DFT results

compound	symmetry	theory	mean atomic volume [Å³ per atom]	measured
ZrSiC2	R3m	DFT-r2SCAN	13.4	-
MoAsBr	R3m	PET-MAD-S 1.6+D3(BJ) (machine-learned potential)	20.5	-
CdScInO4	R3m	DFT-PBE	14.1	-
Li5Sn2	R-3m	PET-OMAD-S (machine-learned potential)	17.5	volume = 18.37 Å³/atom (diffraction)
PbSi5Ge3C3	Cm	DFT (LDA)	16.0	-
Mo4S3Te5	Pm	PBE+D3(BJ)	21.6	-
Ti2GeSi3	C2	DFT-PBE	14.7	-
Na2ThF6	P-62m	PET-MAD-S 1.6 (machine-learned potential)	12.9	-